First-principles data

A S(Se) (q = 0) center in Cd3S2Se (space group #156) (24 atoms per supercell) was studied in GLLB-SC, where its calculated largest spacing between adjacent energy levels near the Fermi level equals 1.756 eV and its calculated energy separation between the highest filled and lowest empty states equals 1.756 eV.

HfO4W (010) (space group #65) (d_slab = 13.9 Å) was studied in WC, where its vacuum work function equals 3.43 eV.

Within DFT (LDA), NbRu2Ta (space group #123) is found to have a calculated energy gap of 0.00 eV.

AsKSn (space group #186) was studied in DFT (r2SCAN), where its cell volume per atom equals 31.7 Å^3/atom. When it is measured, the volume is 31.21 Å³/atom (diffraction).

Within DFT-PBEsol, AlCNb2 MAX phase (space group #194) is found to have a mean density of states in a window of roughly ±0.2 eV centred on EF of 0.398 states/eV per atom.

Within HSE06@PBE, a 2D slab of Ga3SeTe2 (space group #8) (number of layers: 1) (remark: doubtful) is found to have an IP of 5.54 eV.

Within DFT-PBE, 2H-silver (0001) (d_slab = 7.1 Å) is found to have a calculated energy gap of 0.00 eV. Measurements on bulk Ag (Fm-3m) find a band gap of 0 eV (a metal, no gap).

A N(O) center (next to 1 Hf and 1 Ti) in GeHfO8Ti2 (space group #143) (doped with 4.17% nitrogen) was studied in DFT (r2SCAN) (remark: doubtful), where its largest single-site spin moment (m_max) equals 0.592 μB.